Calculated properties

compound  space group  system  functional  remark  result  experiment
C  Fd-3m  +3% shear strain between [110] and [001]  TASK  -  theoretical minimum direct band gap 5.252 eV  unstrained C (diamond, Fd-3m): smallest direct gap 7.12 eV (natural diamond, onset of direct absorption, optical absorption)
Pb3S2Se  Cmcm  -  GW (G0W0@HSE06)  -  theoretical minimum direct band gap 1.875 eV  -
Ag₂MgSiS₄  I-42m, tetragonal  -  HSE  -  theoretical minimum direct band gap 2.768 eV; directional harmonic mean hole mass ⟨1/mh*⟩⁻¹ 1.097 m₀; modulus of rigidity (Hill average) 19.82 GPa; Young's modulus E in the Hill approximation 53.63 GPa; second-order elastic constant C11 78.65 GPa; second-order elastic constant C12 53.69 GPa  -
W₂InRbO₈  P-3m1, trigonal  -  evGW0@r²SCAN  -  theoretical minimum direct band gap 7.114 eV  -
Sc2AsPSe8  P1  on the lattice of Au2AsPSe8  B3LYP  doubtful  theoretical minimum direct band gap 1.069 eV  -
Cd₆S₅Te  Cm, monoclinic  -  GW (G0W0@PBE)  -  theoretical minimum direct band gap 1.077 eV  -
PbSi₅  C2/m, monoclinic  (001)-plane biaxial strain: +2.4%  B3PW91  -  theoretical minimum direct band gap 1.101 eV  -
LiLa2TaS4O2  P1  -  DD-r²SCANH  -  theoretical minimum direct band gap 3.037 eV  -
GaTaSeCl₄  C2, monoclinic  ε_[100] = -2%, uniaxial  HSE  -  theoretical minimum direct band gap 2.650 eV  -
WSSe  P-3m1  -1.6% biaxial strain in the (0001) plane  HSE06+D3(BJ)  -  theoretical minimum direct band gap 2.372 eV  WSSe (alloy, P63/mmc): optical gap 1.77 eV (1 layer, micro-photoluminescence peak)
NbScBa₂O₆  C2/m, monoclinic  in the Sr₂ScNbO₆ lattice  HSE  -  theoretical minimum direct band gap 4.356 eV  -
TiSe2Br2  C2/m  on the lattice of ZrSe2Br2  HSE03+SOC  -  theoretical minimum direct band gap 1.555 eV  -